## hexagonal Sb2Te (P-3m1)
r²SCAN+rVV10 results
electronic DOS in a window of about ±0.4 eV centered on the Fermi energy: 0.156 states/eV per atom

## Ir2RhGa6 (P-3m1), neutral Ga-on-Rh antisite, 36-atom cell
HSE06 results
electronic DOS in a window of about ±0.4 eV centered on the Fermi energy: 0.356 states/eV per atom

## BaSrPdAg3Ga4 (I212121)
optB88-vdW results
electronic DOS in a window of about ±0.4 eV centered on the Fermi energy: 0.539 states/eV per atom

## La5As4Bi (R-3m), neutral vacant lanthanum site (site 2 of 3), 40 atoms/cell
r²SCAN results
electronic DOS in a window of about ±0.4 eV centered on the Fermi energy: 0.337 states/eV per atom

## Ge5Si3C6 (Cm), P substituting for Ge (site 4 of 5), 1 in 15
GGA-PBEsol results
electronic DOS in a window of about ±0.4 eV centered on the Fermi energy: 0.154 states/eV per atom

## Ru2Al3 (I4/mmm), bismuth replacing aluminum (next to 6 Al and 8 Ru), 1 in every 15 substituted
WC results
electronic DOS in a window of about ±0.4 eV centered on the Fermi energy: 0.253 states/eV per atom

## Ba3YHf2O9 (P-3m1), neutral Ba vacancy (site 1 of 2), 30-atom cell
GGA-PBEsol results
electronic DOS in a window of about ±0.4 eV centered on the Fermi energy: 0.873 states/eV per atom

## cubic spinel CuCr2O4
MS-B86bl results
electronic DOS in a window of about ±0.4 eV centered on the Fermi energy: 0.479 states/eV per atom
spin polarization near the Fermi level: 99.47 %
largest atomic spin magnetic moment: 2.730 μB
experimental value: CuCr2O4 (Fddd): ordered moment 2.61 μB (for Cr, 2 K, neutron powder diffraction)

## Pd4Cu3In2 (C2/m)
r²SCAN results
electronic DOS in a window of about ±0.4 eV centered on the Fermi energy: 0.343 states/eV per atom
Voigt–Reuss–Hill shear modulus: 31.91 GPa
VRH Young's modulus: 89.41 GPa
ν_H: 0.401
polycrystalline longitudinal elastic wave velocity v_l: 4.296 km/s
polycrystalline transverse sound velocity: 1.746 km/s

## ScTaCr4 (F-43m), molybdenum replacing tantalum, 12.5% Mo substitution
HSE06 results
electronic DOS in a window of about ±0.4 eV centered on the Fermi energy: 0.388 states/eV per atom

## LaYS2 (R-3m), neutral vacant sulfur site, 28 atoms/cell
optB88-vdW results
electronic DOS in a window of about ±0.4 eV centered on the Fermi energy: 0.545 states/eV per atom

## ordered Mg0.25Zn0.75La (Pmmm)
HSE06 results
electronic DOS in a window of about ±0.4 eV centered on the Fermi energy: 0.830 states/eV per atom

## PdNiGe (P4/nmm), arsenic replacing palladium, 1 in every 8 substituted
r²SCAN+rVV10 results
electronic DOS in a window of about ±0.4 eV centered on the Fermi energy: 0.333 states/eV per atom

## MgZrGa2 (P4/mmm), zinc replacing gallium, 1 in every 16 substituted
r²SCAN results
electronic DOS in a window of about ±0.4 eV centered on the Fermi energy: 0.287 states/eV per atom

## Zr2TiSe3Te3 (P3m1), phosphorus replacing selenium (site 3 of 3), 1 in every 12 substituted
r²SCAN+D3(BJ) results
remark: doubtful: the average over energy may be far from the value at the Fermi level itself, and can even change the other way
electronic DOS in a window of about ±0.4 eV centered on the Fermi energy: 0.247 states/eV per atom

## 6R-TaSe2, strontium replacing tantalum (site 1 of 2), 1 in every 8 substituted
HSE12 results
electronic DOS in a window of about ±0.4 eV centered on the Fermi energy: 0.289 states/eV per atom

## WCoNi2 (I-4m2), neutral Ni-on-W antisite, 32-atom cell
r²SCAN-L results
electronic DOS in a window of about ±0.4 eV centered on the Fermi energy: 1.002 states/eV per atom

## Mg2RhAl3 (R-3m), ruthenium replacing rhodium, 1 in every 4 substituted
r²SCAN+rVV10 results
electronic DOS in a window of about ±0.4 eV centered on the Fermi energy: 0.340 states/eV per atom

## SrLaNiO4 (Cmcm)
GGA-PBEsol results
electronic DOS in a window of about ±0.4 eV centered on the Fermi energy: 0.202 states/eV per atom

## PdNiAuIn2 (P3m1)
HSE06 results
electronic DOS in a window of about ±0.4 eV centered on the Fermi energy: 0.349 states/eV per atom

## Co5NiSe8 (I-4m2)
r²SCAN results
electronic DOS in a window of about ±0.4 eV centered on the Fermi energy: 0.613 states/eV per atom

## TiPd7Cu4 (P-3m1)
rVV10 results
electronic DOS in a window of about ±0.4 eV centered on the Fermi energy: 0.722 states/eV per atom

## CrPd2Au (P4/mmm), nickel replacing chromium, 1 in every 8 substituted
GGA-PBEsol results
remark: doubtful
electronic DOS in a window of about ±0.4 eV centered on the Fermi energy: 1.003 states/eV per atom
spin polarization near the Fermi level: 65.64 %
net μ_spin per cell: 21.27 μB
largest atomic spin magnetic moment: 3.161 μB

## IrAgCu6 (P4/mmm), neutral copper-on-iridium antisite defect, 32 atoms/cell
r²SCAN results
electronic DOS in a window of about ±0.4 eV centered on the Fermi energy: 0.462 states/eV per atom

## AuCuInSn3 (P3m1), neutral In vacancy (next to 1 Au, 1 Cu and 6 Sn), 36-atom cell
HSE06 results
electronic DOS in a window of about ±0.4 eV centered on the Fermi energy: 0.348 states/eV per atom

## Ni4ZnAl (C2/m)
GGA-PBEsol results
electronic DOS in a window of about ±0.4 eV centered on the Fermi energy: 1.072 states/eV per atom

## Mg4Ag2Cu (R-3m), tin replacing magnesium (11-fold site), 1 in every 16 substituted
MS1 results
electronic DOS in a window of about ±0.4 eV centered on the Fermi energy: 0.321 states/eV per atom

## Co2Al3 (I4/mmm), zinc replacing cobalt, 1 in every 10 substituted
LDA results
electronic DOS in a window of about ±0.4 eV centered on the Fermi energy: 0.456 states/eV per atom
spin polarization near the Fermi level: -9.16 %
net μ_spin per cell: 3.918 μB
largest atomic spin magnetic moment: 0.607 μB

## TiSnS3Se (Imm2), Te substituting for Se, 1 in 6
HSE06 results
electronic DOS in a window of about ±0.4 eV centered on the Fermi energy: 0.059 states/eV per atom

## MnRu7Si4 (Cm), middle dopant–dopant configuration
HSE06 results
electronic DOS in a window of about ±0.4 eV centered on the Fermi energy: 0.435 states/eV per atom
spin polarization near the Fermi level: 1.43 %
net μ_spin per cell: 6.173 μB
largest atomic spin magnetic moment: 3.775 μB

## Mg3Y3PtPd2 (P31m), tin replacing magnesium, 1 in every 9 substituted
MS0 results
electronic DOS in a window of about ±0.4 eV centered on the Fermi energy: 0.656 states/eV per atom

## YCoGe (P4/nmm)
HSE06 results
electronic DOS in a window of about ±0.4 eV centered on the Fermi energy: 0.306 states/eV per atom